DFT results

When rock-salt ScN in Fm-3m (at 5 GPa) is calculated with DFT (PBE), the near-Fermi-level density of states (DOS, window half-width ≈ 0.2 eV) is 0.023 states/eV per atom.
We ran DFT (r2SCAN) on cubic Cs<sub>3</sub>AlF<sub>6</sub> (+1% [111] uniaxial strain) and found that its theoretical bandgap energy is 7.38 eV.
We ran TPSS on the hafnium titanium nitride HfTi<sub>2</sub>N<sub>3</sub> in I4/mmm, no. 139 (+2.4% (100) biaxial strain, out-of-plane dimension fixed) and found that its near-Fermi-level density of states (DOS, window half-width ≈ 0.2 eV) is 0.381 states/eV per atom.
We ran GFN1-xTB (tight binding) on hcp Ag (remark: without LO-TO splitting) and found that its top zone-centre optical mode is 161 cm⁻¹.
We ran DFT (PBEsol) on the titanium yttrium scandium oxide Ti<sub>2</sub>YScO<sub>6</sub> in P3m1, no. 156 and found that its near-Fermi-level density of states (DOS, window half-width ≈ 0.2 eV) is 0.449 states/eV per atom, its DOS spin polarization near E<sub>F</sub> is 83.62 % and its maximum site-projected spin moment is 0.667 Bohr magnetons.
We ran WC on Mg2CdZnO4 in P3m1 (-1% biaxial strain in the (11-20) plane) and found that its E<sub>strained</sub> − E<sub>unstrained</sub> is 1.052 meV/atom and its half-trace of the in-plane stress tensor (compression negative) is -1.279 GPa.
We ran DFT (r2SCAN) on BaSrHfTiO6 in F-43m and found that its average volume per atom is 13.3 Å³/atom.
When the lead carbide Pb<sub>7</sub>C in Amm2, no. 38 is calculated with DFT (r2SCAN), the near-Fermi-level density of states (DOS, window half-width ≈ 0.2 eV) is 0.384 states/eV per atom.
When the magnesium zinc oxide Mg<sub>2</sub>ZnO<sub>3</sub> in Pmmm, no. 47 (at 1.5 GPa) is calculated with MACE-MPA-0 (machine-learned potential), the average volume per atom is 9.7 Å³/atom.
We ran DFT (PBEsol) on Ge<sub>2</sub>Bi<sub>2</sub>Te<sub>5</sub> in Cm, no. 8 (biaxially strained by -2% in the (100) plane) (remark: doubtful: the gap is so narrow that the bands may be crossed or inverted) and found that its theoretical bandgap energy is 0.12 eV.
We ran MACE-MPA-0 (machine-learned potential) on beta-Sn in I4<sub>1</sub>/amd, no. 141 and found that its bulk elastic modulus is 46 GPa. In experiments on it, the bulk modulus is 53 GPa.
We ran SevenNet-l3i5 (machine-learned potential) on the vanadium nickel phosphide VNiP in F-43m, no. 216 and found that its lowest zone-center optical phonon frequency (negative if imaginary) is 206.5 cm⁻¹.
We ran revTPSS on NbNiSi in F-43m and found that its average volume per atom is 14.8 Å³/atom.
When the strontium hafnium zirconium oxide Sr<sub>2</sub>HfZrO<sub>6</sub> in P4/mmm, no. 123 (at 4 GPa) is calculated with DFT (PBEsol), the theoretical smallest valence-to-conduction band gap at the same k-point is 3.699 eV.
When the yttrium scandium indium nitride Y<sub>6</sub>ScInN<sub>8</sub> in P2/m, no. 10 (biaxially strained by +1% in the (001) plane) is calculated with optB88-vdW, the average volume per atom is 14.4 Å³/atom.
We ran r2SCAN+D3(BJ) on the hafnium chloride HfCl<sub>3</sub> in P6<sub>3</sub>/mcm, no. 193 (at 2 GPa) and found that its (V − V<sub>0</sub>)/V<sub>0</sub> is -8.716 %.
When ordered Hf<sub>0.5</sub>Zr<sub>0.5</sub>S<sub>2</sub> in P-3m1, no. 164 (at 1 GPa) is calculated with PBE+D3(BJ), the lowest zone-center optical phonon frequency (negative if imaginary) is 33.67 cm⁻¹ and the direction-averaged optical dielectric constant is 10.07.
We ran DFT (PBEsol) on the lithium copper niobium oxide Li<sub>3</sub>Cu<sub>4</sub>NbO<sub>8</sub> in C2/m, no. 12 (+2.4% [001] uniaxial strain) and found that its average volume per atom is 9.6 Å³/atom.
When fcc Ir in Fm-3m, no. 225 (at 5 GPa) is calculated with DFT (r2SCAN), the theoretical bandgap energy is 0.00 eV. When Ir (fcc, Fm-3m) at ambient pressure is measured, the band gap is 0 eV (a metal, no gap).
We ran SevenNet-0 (machine-learned potential) on the zinc indium aluminum oxide Zn<sub>2</sub>InAl<sub>3</sub>O<sub>8</sub> in Cm, no. 8 and found that its bulk elastic modulus is 168 GPa.
We ran DFT (PBE) on PbGaAlTe4 in I222 (remark: doubtful) and found that its average electron effective mass is 0.31 m0.
When TaSi in P63/mmc is calculated with DFT (PBE), the average volume per atom is 20.9 Å³/atom.
When a sheet of Hf2S3Se is calculated with GLLB-SC, the average electron effective mass is 0.45 m0.
We ran PBEsol0 on SmSI-type HfNCl (biaxially strained by +1.6% in the (0001) plane) and found that its theoretical smallest valence-to-conduction band gap at the same k-point is 4.234 eV. In experiments on unstrained HfNCl (R-3m), the smallest direct gap is 4.0 eV (powder, optical spectroscopy).